ordered W₀.₅Mo₀.₅Se₂ (Ama2) by HSE06 → computed VBM–CBM gap 1.69 eV [expt.: W0.5Mo0.5Se2 (monolayer, P63/mmc): optical gap = 1.57 eV (monolayer, 300 K, photoluminescence)]
Bi2CuO4 (P4/ncc) by r²SCAN+U → Debye average elastic wave velocity (v_m) 1.95 km s⁻¹, maximum sound velocity over all directions 4.02 km s⁻¹, minimum sound velocity over all directions 1.44 km s⁻¹, longitudinal acoustic impedance of the polycrystalline aggregate 29.0 MRayl, amorphous limit of the lattice thermal conductivity at 300 K from the Cahill model 0.61 W m⁻¹ K⁻¹
BaLaTi₂O₅N (Pmc2₁) by HSE06 → cell volume per atom 12.4 Å³ per atom
La2SnSb2Se3 (P4/nmm) by PBEsol → cell volume per atom 27.0 Å³ per atom
BaLu2Hf4S12 (P-1) by r²SCAN+rVV10 → net spin moment 0.00 μB/atom
Zn2Ti3O8 (P-1), (100) surface by r²SCAN → surface formation energy 1.10 J/m²
Ti₂Nb₄N₃Cl₅F (Cm) by r²SCAN+D4 → bulk modulus B_0 39 GPa
GaTaO₄ (gallium orthotantalate) (I4₁md), start: r²SCAN by G0W0 from r²SCAN → G0W0-corrected r2SCAN minimum direct band gap 4.45 eV, difference between the direct and fundamental band gaps (G0W0 from r2SCAN) 0.00 eV
Ti3Ni2Zn (Fd-3m), interstitial H by r²SCAN → H binding energy (one added atom) 0.64 eV, relaxation volume of one H interstitial 1.5 Å^3, net spin moment change of the simulation cell after inserting one hydrogen atom 1.17 Bohr magnetons
LiCrF6 (R-3) by r²SCAN+U+rVV10 → theoretical density 3.27 g/cc, energy above the lowest-energy combination of other phases -20 meV atom⁻¹
Ca₃La₂Ge₅(511) slab (Cmcm) by r²SCAN → surface formation energy 0.70 J/m²
Cs₂BaZn₄Ga₄Sb₈O₃₂ (P1) by r²SCAN → cell volume per atom 12.9 Å³ per atom